Compound	Symmetry	Theory	Volume [Å³/atom]	measured
BaSbO2Cl	Cmcm	r²SCANh	20.9	volume = 20.63 Å³/atom (diffraction)
Sb<sub>2</sub>Se	P-3m1	r²SCAN+D4	29.2	-
alpha-PbO2-type MgF<sub>2</sub>	-	DFT-r2SCAN	10.7	MgF2 (P42/mnm): volume = 10.73 Å³/atom (diffraction)
rhombohedral SrUO<sub>4</sub>	-	DFT-HSE06	13.5	-
Ho<sub>2</sub>Sc	R-3m	DFT-r2SCAN	29.3	-
Rb<sub>2</sub>CdGeTe<sub>4</sub>	I-42m	r²SCAN+rVV10	34.8	-
LiVF<sub>3</sub>	R3c	r²SCAN+U	10.9	-
RaSi6N8	Imm2	DFT-r2SCAN	12.1	-
In<sub>4</sub>As<sub>3</sub>Se	I-42m	r²SCAN+rVV10	29.5	-
Cs<sub>2</sub>SnP<sub>2</sub>	Ibam	r²SCAN+rVV10	36.6	-
Pt<sub>5</sub>Te<sub>4</sub>	P2<sub>1</sub>/c	DFT-r2SCAN	21.9	-
Sc5Bi4Se	I4/mmm	DFT-r2SCAN	25.9	-